First-principles data

WC gives Fe2Ni3Ag (P4/mmm) a density of states within about 0.2 eV of the Fermi energy of 0.780 states/eV per atom, a spin polarization P close to the Fermi level of -52.91 % and a maximum atom-resolved spin moment of 2.600 Bohr magnetons.
GGA-PBEsol predicts that trigonal Al₂Ga₂N₃As (P3m1, no. 156) (+1% biaxial strain in the (0001) plane) has a density of states within about 0.2 eV of the Fermi energy of 0.128 states/eV per atom, a strain energy of 1.962 meV per atom and a mean in-plane stress (negative in compression) of 2.477 GPa.
r²SCAN predicts that tetragonal ZnLuAsO (P4/nmm, no. 129) (remark: doubtful: two programs disagree under PBEsol) has a c-axis lattice thermal conductivity at room temperature of 2.386 W/(m K).
DFT-LDA predicts that trigonal AlScYN₃ (P3m1, no. 156) (+2.4% uniaxial strain along [1-100]) has a theoretical E_g (direct) of 1.357 eV.
rSCAN predicts that tetragonal Au₄V (I4/mmm, no. 139) has a density of states within about 0.2 eV of the Fermi energy of 0.626 states/eV per atom.
HSEsol predicts that cubic TiPbF₆ (Fm3̄m, no. 225) has a m_e* of 3.24 m_0.
EAM (force field) predicts that Co3Pt3Ni2 (Fmmm) has a bulk modulus K of 208 GPa.
PET-OMAD-S+D3(BJ) (machine-learned potential) predicts that HfNBr (Pmmn) has a mean κ_lat (T = 300 K) of 7.504 W/(m K) and an average lattice thermal conductivity of the isotopically pure crystal at room temperature of 7.575 W/(m K).
r²SCAN gives tetragonal copper nitroprusside (CuFeC₅N₆O) (-2.4% biaxial strain in the (001) plane) a maximum atom-resolved spin moment of 0.713 Bohr magnetons, a strain energy of 13.61 meV per atom and a mean in-plane stress (negative in compression) of -4.931 GPa.
HISS gives B1 aluminum nitride (-1.2% biaxial strain in the (001) plane) a theoretical E_gap of 6.92 eV. In experiments on unstrained AlN (2H, P63mc), the band gap is 6.2 eV (300 K).
GFN1-xTB (tight binding) gives rhombohedral platinum disulfide (R3̄m, no. 166) (-3.6% biaxial strain in the (0001) plane) (remark: doubtful: it relaxed to a cell whose proportions differ from the given one's by over 8%) a strain energy of 13.62 meV per atom and a mean in-plane stress (negative in compression) of -2.806 GPa.
GGA-PBEsol gives tetragonal Cs₂TeI₄Cl₂ (I4/mmm, no. 139) (remark: doubtful) a hole conductivity effective mass (directional harmonic mean) of 0.679 m_0.
GGA-PBEsol predicts that tetragonal InCuMg₂S₄ (I4̄2m, no. 121) (remark: doubtful) has a hole conductivity effective mass (directional harmonic mean) of 0.590 m_0.
MACE-MPA-0 (machine-learned potential) predicts that rhombohedral In₂Zn₂CdO₆ (R3m, no. 160) has a bulk modulus K of 124 GPa.
GGA-PBEsol gives tetragonal Al₂CaTe₄ (P4/nbm, no. 125) (remark: doubtful) a mean electronic dielectric constant ε_∞ of 8.779 and a direction-averaged n(0) of 2.963.
DFT-LDA gives orthorhombic La₄Se₃O₄ (Amm2, no. 38) a theoretical E_g (direct) of 1.151 eV. Measurements on it find a band gap of 1.89 eV (diffuse reflectance).
PBEsol+D3(BJ) gives tetragonal HgAg₂GeS₄ (I4̄2m, no. 121) a theoretical E_gap of 0.15 eV.
rev-vdW-DF2 gives tetragonal Pb₅C₄Ge (I4̄m2, no. 119) (+1% biaxial strain in the (001) plane) a density of states within about 0.2 eV of the Fermi energy of 0.165 states/eV per atom.
r²SCAN+D3(BJ)-ATM gives laitakarite (Bi₄Se₃) (-3% uniaxial strain along [1-100]) a theoretical E_gap of 0.00 eV.
SevenNet-l3i5 (machine-learned potential) predicts that rhombohedral Mn₃Ta₂Si (R3̄m, no. 166) has a formation enthalpy of -0.47 eV/atom.
TASK gives tetragonal rubidium tellurate (I4/mmm, no. 139) (remark: doubtful) a m_e* of 0.91 m_0.
r²SCAN+rVV10 gives trigonal PtSn₂S₃Se₃ (P3m1, no. 156) a theoretical E_gap of 0.47 eV.
HSE predicts that tetragonal Ni₂CoIrSi₂ (P4mm, no. 99) (on the lattice of IrPdNi2Si2) has a maximum atom-resolved spin moment of 1.808 Bohr magnetons.
rMGGAC predicts that monoclinic Al₂K₂Se₃Te (C2, no. 5) has a hole conductivity effective mass (directional harmonic mean) of 0.888 m_0.
MACE-MPA-0 (machine-learned potential) gives trigonal InGa₅P₃Bi₃ (P3m1, no. 156) an average volume per atom of 27.7 Å^3/atom.
r²SCAN+D3(BJ)-ATM+SOC predicts that tetragonal CuAg₂AsTe₄ (I4̄, no. 82) (+2% biaxial strain in the (110) plane, other dimensions held) has a density of states within about 0.2 eV of the Fermi energy of 0.236 states/eV per atom.
r²SCAN gives tetragonal AuRu₂Y₃ (P4/mmm, no. 123) (remark: without LO-TO splitting) a top zone-centre optical mode of 213 1/cm.
mBEEF gives cubic Li₂NaAs (Fm3̄m, no. 225) a theoretical E_g (direct) of 2.710 eV.
r²SCAN+D3(BJ)-ATM gives rhombohedral antimony (-0.5% biaxial strain in the (11-20) plane) an average volume per atom of 30.5 Å^3/atom. As measured, unstrained Sb (R-3m) has a volume of 30.14 Å³/atom (diffraction).
r²SCAN predicts that rhombohedral strontium carbonate (R3m, no. 160) (+2% uniaxial strain along [1-100]) has a lowest Γ-point phonon frequency excluding acoustic modes (imaginary reported as negative) of 132.8 1/cm, a mean electronic dielectric constant ε_∞ of 2.715 and a direction-averaged n(0) of 1.648. Experiment gives unstrained SrCO3 (Pnma) a refractive index of 1.61 (at 589 nm).
HSE predicts that cubic AlNiCrTi (F4̄3m, no. 216) (+2.4% uniaxial strain along [001]) has a magnetic moment of 1.25 μB per atom.
GGA-PBEsol gives rhombohedral RbBrCl₂ (R3̄m, no. 166) an elastic modulus C13 of 5.39 GPa, an elastic modulus C33 of 33.31 GPa, an elastic modulus C44 of 5.94 GPa, a ν_H of 0.302, an aggregate compressional wave velocity V_P of 2.549 km/s and a polycrystalline shear wave velocity of 1.358 km/s.